1. aluminium nitride: HSE06@PBE calculated smallest direct gap 5.620 eV; vs expt.: band gap 6.2 eV (wurtzite, 300 K, direct)
2. Hf1 Nb1 O8 Ti2 in Pmmm, -3.6% biaxial strain in the (001) plane, other dimensions held: r2SCAN mean distance to the nearest neighbour 1.943 Å, shortest distance from O to its first shell of neighbours 1.872 Å, longest distance from O to its first shell of neighbours 2.019 Å
3. C1 N4 Si2 in Aea2, -2% biaxial strain in the (001) plane: PBEsol (remark: doubtful) hole mass (harmonic mean over directions) 2.333 m_e
4. Cd2 Te3 Zn1 in I-4m2: PET-MAD-S 1.6 (machine-learned potential) volume 32.8 Å³/atom
5. Nb2VRe in P2/m, -1% uniaxial strain along [010]: PBEsol lowest optical phonon at the zone centre (negative if imaginary) 159.1 cm⁻¹
6. zinc metagermanate ilmenite, at 4.5 GPa: rigid-ion Morse (force field) volume 9.5 Å³/atom
7. Ge2 Li1 Na1 O10 Ta2 in C2, at 8 GPa: PET-OMAD-S (machine-learned potential) volume 11.4 Å³/atom
8. Ag1 Li1 O6 Ta2 in R3: PBE (remark: doubtful) hole mass (harmonic mean over directions) 2.028 m_e
9. Sr2HfSnO6 in P4/mmm, at 6 GPa: PBEsol calculated smallest direct gap 4.082 eV
10. cubic barium zirconium oxide: HSE06@PBE calculated band gap 4.97 eV; vs expt.: band gap 4.93 eV (powder, diffuse reflectance)
11. Mg3SbBi in P3m1, +0.8% biaxial strain in the (0001) plane: MACE-MPA-0 (machine-learned potential) lowest optical phonon at the zone centre (negative if imaginary) 54.58 cm⁻¹
12. double perovskite Ba2CaMoO6, +1.5% biaxial strain in the (001) plane: PBE lowest optical phonon at the zone centre (negative if imaginary) -98.70 cm⁻¹, mean electronic relative permittivity 4.761, long-wavelength refractive index (mean over directions) 2.182, birefringence (extraordinary less ordinary index) 0.003
13. TaZr4Ti3Si8 in Pm: LDA (remark: doubtful: it includes the strain energy of another functional's geometry) formation energy -0.86 eV/atom
14. N3 Ti2 Zr1 in I4/mmm, -1% biaxial strain in the (001) plane: PBEsol volume 10.1 Å³/atom
15. IrPt2PdSi4 in Pm, -1.5% uniaxial strain along [010], other dimensions held: PBEsol density of states within about 0.2 eV of the Fermi level 0.234 states/eV per atom, energy relative to the unstrained cell 2.780 meV/atom, uniaxial stress, positive in tension -4.121 GPa
16. ZnGeN2 in R3m: MACE-MPA-0 (machine-learned potential) shear modulus (Hill average) 76.48 GPa, Young's modulus (Hill average) 195.5 GPa, elastic constant C11 278.4 GPa, elastic constant C12 92.96 GPa, elastic constant C13 69.50 GPa, elastic constant C33 301.1 GPa
17. F3 O4 P1 Sn3 in R3, -1% biaxial strain in the (0001) plane: PBE mean electron effective mass 0.89 m_e
18. Ge1 Si1 Ta1 in P3_212, +2% biaxial strain in the (11-20) plane: PBEsol volume 15.5 Å³/atom
19. plumbous chloride, free-standing 2D crystal, +0.5% uniaxial strain along a shortest lattice vector: RPBE calculated band gap 3.19 eV
20. MnCuCd2 in P4/mmm, +2.4% biaxial strain in the (001) plane: r2SCAN density of states within about 0.2 eV of the Fermi level 0.403 states/eV per atom, spin polarisation near the Fermi level -33.56 %, largest spin moment on one atom 3.970 μB
21. Ir1 Ru1 in R-3m: WC density of states within about 0.2 eV of the Fermi level 0.913 states/eV per atom, mean Fermi velocity 6.486 10⁵ m/s
22. lead niobate in R3: HSE06@PBE calculated smallest direct gap 4.605 eV
23. YScN2 in C2/m: PET-MAD-S 1.6+D3(BJ) (machine-learned potential) formation energy -2.13 eV/atom
24. C7 Ge1 Pb2 Si6 in P3m1, -3.6% biaxial strain in the (0001) plane: rev-vdW-DF2 volume 12.9 Å³/atom